Simulation summary

With PBE+U, we obtain for anatase HfO2 (I41/amd) a V/N of 14.2 Å^3/atom. Measurements on HfO2 (P21/c) find a volume of 11.53 Å³/atom (diffraction). With PBE, we obtain for ScAlP2 (P3m1) an electron effective mass of 0.87 m0. Calculations on Au3Cu3Sn2 (Amm2) (uniaxial strain ε = +3% along [100]) with PBEsol (remark: doubtful) yield a strain-induced change in total energy of 2.266 meV per atom. Calculations on MnGe3S2Se2 (Imm2) ((001) plane strained biaxially by +3%) with PBE yield a V/N of 21.9 Å^3/atom. Calculations on a two-dimensional crystal of InGa5Te5Se with RPBE yield a calculated minimum direct band gap of 1.411 eV. Calculations on Hf2ZrNb3N6 (P3m1) with LDA yield a density ρ of 10.39 g/cm³, an average nearest-neighbor distance of 2.199 Å, an a of 3.132 Å, a length of lattice vector c of 15.26 Å and an average of the 6 shortest interatomic distances from the Zr site of 2.250 Å. Calculations on ordered AlIn0.5Ga0.5O3 (P-3m1) with PBEsol yield a V/N of 10.3 Å^3/atom. With SevenNet-l3i5 (machine-learned potential), we obtain for ordered TaW0.5Mo0.5P2 (P3m1) an isotropic shear modulus μ (Hill approximation) of 101.0 GPa, an E_VRH of 263.1 GPa, a C11 of 286.8 GPa, a C12 of 144.0 GPa, a C13 of 188.1 GPa and a C33 of 464.1 GPa. Calculations on rock-salt CeO ((111) plane strained biaxially by -1.5%) with PBEsol (remark: doubtful) yield an average DOS within approximately ±0.2 eV of the Fermi level of 1.213 states/eV per atom. Calculations on Cu3Zn2 (R-3m) with PBEsol yield a calculated band gap of 0.00 eV. With WC, we obtain for ordered AlP0.5As0.5 (P-4m2) a directionally averaged hole effective mass (harmonic mean) of 0.283 m0. Calculations on RuCoIrPtSi8 (Pmm2) ((001) plane strained biaxially by -2.4%) with PET-OMat-S (machine-learned potential) yield a V/N of 14.7 Å^3/atom. With PBE, we obtain for Sc4IrCuAl2 (R-3m) ((0001) plane strained biaxially by +0.5%) an average DOS within approximately ±0.2 eV of the Fermi level of 0.603 states/eV per atom, a strain-induced change in total energy of 0.563 meV per atom and an average of the two in-plane principal stresses (tension taken as positive) of 1.058 GPa. Calculations on HfGeO4 (Cmmm) (+1.5% biaxial strain in the (001) plane) with HSE06@PBE yield a calculated minimum direct band gap of 3.493 eV. With r2SCAN, we obtain for TlGaSe2 (I4/mcm) a calculated minimum direct band gap of 0.847 eV. Calculations on Ti3Ta3Al2C4 (P3m1) ((10-10) plane strained biaxially by +0.5%) with PBEsol yield a calculated band gap of 0.00 eV. With GLLB-SC, we obtain for CdZn3Se4 (P-43m) (+1.6% biaxial strain in the (001) plane) a directionally averaged hole effective mass (harmonic mean) of 0.268 m0. Calculations on ordered Zn0.5Cd0.5O (P4/mmm) with LDA (remark: without LO-TO splitting) yield an ω_max(Γ) of 513 1/cm. Calculations on δ-Ni5Ga3 with r2SCAN yield an average DOS within approximately ±0.2 eV of the Fermi level of 0.456 states/eV per atom. Calculations on In2HfNbSi2 (P-3m1) with PBE yield an average DOS within approximately ±0.2 eV of the Fermi level of 0.399 states/eV per atom. With PET-MAD-S 1.6 (machine-learned potential), we obtain for GaAlP2 (P3m1) a formation enthalpy of -0.62 eV per atom. Calculations on NbTiSi2 (P-6m2) with PBE yield an average DOS within approximately ±0.2 eV of the Fermi level of 0.490 states/eV per atom and an average Fermi velocity of 5.656 10⁵ m/s. Calculations on rhombohedral BiAlO3 (uniaxial strain ε = -1.2% along [0001]) with PBEsol yield a V/N of 11.0 Å^3/atom. With PBE+D3(BJ), we obtain for AlB3N4 (Pmm2) (at 1.5 GPa) an electron effective mass of 0.75 m0.